{"formula": "PbSO", "sg": "P21212", "xc": "LDA", "formation energy [eV per atom]": -0.7}
{"formula": "Cs2LiTlCl6", "sg": "Fm-3m", "case": "+1.5% biaxial strain in the (001) plane", "xc": "r²SCAN", "low-frequency dielectric constant": 26}
{"formula": "CoPtSi4", "sg": "P4/mmm", "xc": "PET-OMAD-S (machine-learned potential)", "V/N [Å3/atom]": 14}
{"formula": "VMoNi10", "sg": "P-1", "xc": "LDA", "electronic density of states near the Fermi level (within about 0.4 eV) [states/eV per atom]": 1.067}
{"formula": "SrO", "sg": "P63/mmc", "experimental value": "SrO (Fm-3m): volume 17.19 Å³/atom (298 K, diffraction)", "xc": "LDA", "V/N [Å3/atom]": 16}
{"formula": "Pt3Pd", "sg": "Pm-3m", "xc": "HSE06", "formation energy [eV per atom]": 0.0}
{"formula": "Al4PtIr2", "sg": "R-3m", "xc": "PET-OMAD-S (machine-learned potential)", "softest optical mode frequency at q = 0 (negative if unstable) [cm-1]": 93.27}
{"formula": "Mg2SSe", "sg": "P-4m2", "xc": "HSE06", "calculated electronic band gap [eV]": 3.9}
{"formula": "AuBaSi2Ge", "sg": "I4mm", "xc": "PBEsol", "formation energy [eV per atom]": -0.5}
{"formula": "Sr2Au", "sg": "I4/mmm", "xc": "r2SCAN+SOC", "remark": "doubtful", "electronic density of states near the Fermi level (within about 0.2 eV) [states/eV per atom]": 0.859}
{"formula": "Fr2NbSeICl4", "sg": "I4mm", "xc": "r²SCAN", "V/N [Å3/atom]": 36}
{"formula": "ZnSiN2", "sg": "R3m", "xc": "optB88-vdW", "formation energy [eV per atom]": -0.8}
{"formula": "Sn2Ge9Si", "sg": "P3m1", "xc": "N12", "formation energy [eV per atom]": 0.1}
{"formula": "SnZr2Pb3O9", "sg": "P3m1", "xc": "SevenNet-0+D3(BJ) (machine-learned potential)", "formation energy [eV per atom]": -2.2}
{"formula": "Cd2Mg2SSe2Te", "sg": "Amm2", "xc": "PET-OMat-S (machine-learned potential)", "softest optical mode frequency at q = 0 (negative if unstable) [cm-1]": 33.78}
{"formula": "ZnPdRhHf", "sg": "I-4m2", "xc": "HSE06", "compression modulus [GPa]": 178}
{"formula": "CdHgSe2", "sg": "R3m", "xc": "PBEsol", "softest optical mode frequency at q = 0 (negative if unstable) [cm-1]": 20.17}
{"formula": "Co3TiB", "sg": "Pm-3m", "xc": "HISS", "V/N [Å3/atom]": 10}
{"formula": "full-Heusler AuBa2Sb", "case": "biaxial ε∥ = +1.5%, (001) plane", "xc": "HSE06", "calculated electronic band gap [eV]": 0.9}
{"formula": "Cs3F2Br", "sg": "P-3m1", "case": "biaxial ε∥ = -1.5%, (10-10) plane", "xc": "HSE12+SOC", "calculated minimum direct band gap [eV]": 5.707}
{"formula": "BaAu3Ga2", "sg": "P6/mmm", "xc": "MACE-MPA-0 (machine-learned potential)", "softest optical mode frequency at q = 0 (negative if unstable) [cm-1]": 34.19}
{"formula": "Al3Pd2Sr", "sg": "P6/mmm", "xc": "r²SCAN", "remark": "without LO-TO splitting", "highest optical phonon frequency at Γ [cm-1]": 375}
{"formula": "Pd3Co", "sg": "P4/mmm", "case": "biaxial ε∥ = -1%, (001) plane", "xc": "SOGGA", "remark": "without LO-TO splitting", "highest optical phonon frequency at Γ [cm-1]": 260}
{"formula": "W3Ta2Ti", "sg": "P4/mmm", "xc": "optPBE-vdW", "electronic density of states near the Fermi level (within about 0.2 eV) [states/eV per atom]": 1.095}
{"formula": "SnCd3S4", "sg": "P4/mmm", "case": "using the Pb3SnS4 cell parameters", "xc": "HSE06", "electronic density of states near the Fermi level (within about 0.2 eV) [states/eV per atom]": 0.057}
{"formula": "alpha-N", "sg": "Pa-3", "case": "at 3 GPa", "xc": "LDA", "V/N [Å3/atom]": 14}
{"formula": "KIrSe2", "sg": "P-3m1", "xc": "r2SCAN+D3(BJ)-ATM", "harmonic average of the effective mass of holes over crystal directions [mₑ]": 0.942}
{"formula": "CaTe", "sg": "P63/mmc", "experimental value": "CaTe (Fm-3m): optical gap 4.1 eV", "xc": "LDA", "calculated electronic band gap [eV]": 1.4}
{"formula": "L12 HfPt3", "sg": "Pm-3m", "case": "-2.25% biaxial strain in the (001) plane", "experimental value": "unstrained HfPt3 (P63/mmc): volume 15.83 Å³/atom (diffraction)", "xc": "SG4", "V/N [Å3/atom]": 15}
{"formula": "Mo4C3", "sg": "R3m", "xc": "r²SCAN", "electrical resistivity at 300 K [micro-ohm cm]": 52}
{"formula": "AlPd3", "sg": "I4/mmm", "xc": "LDA", "V/N [Å3/atom]": 14}
{"formula": "IrRuSc2", "sg": "Fm-3m", "xc": "vdW-DF3-opt1", "V/N [Å3/atom]": 16}